Calculated properties

- rhombohedral RbBiSe$_{2}$ (R$\bar{3}$m): B3LYP computed E$_{g}$^dir 2.521 eV
- spinel cadmium aluminate: DSH computed E$_{g}$^dir 5.988 eV
- orthorhombic tantalum(V) oxide (Pmmn), -1% equibiaxial strain in (001): HSE03 computed E$_{g}$^dir 4.463 eV; vs lab value: unstrained Ta2O5 (Amm2): band gap 4.0 eV (powder, diffuse reflectance)
- cubic Rb$_{2}$LiAlF$_{6}$ (Fm$\bar{3}$m): HSE12 computed E$_{g}$^dir 10.61 eV
- rhombohedral AlBN$_{2}$ (R3m): HSE computed E$_{g}$^dir 5.213 eV
- ZrGeO4 (Cmmm), at 2 GPa: r²SCAN0 computed E$_{g}$^dir 4.314 eV
- emplectite (CuBiS$_{2}$): HSE computed E$_{g}$^dir 1.477 eV; vs lab value: band gap 1.65 eV
- rhombohedral LiNbSeO$_{6}$ (R3): HSE computed E$_{g}$^dir 3.625 eV